DFT results

CaPtGe2 (R-3m) by DFT (PBEsol) => formation enthalpy -0.70 eV atom⁻¹
C3Te2 (Cmce) by DFT (r2SCAN) => calculated bandgap 0.59 eV
GaMnZrC (#187) by MACE-MPA-0 (machine-learned potential) => mean atomic volume 13.9 Å^3/atom
tricalcium tungstate (Ca₃WO₆) (#14), -1.2% uniaxial deformation along [100] by DFT (PBEsol) => mean atomic volume 12.7 Å^3/atom [measured: unstrained Ca3WO6 (P21/c): volume 12.91 Å³/atom (diffraction)]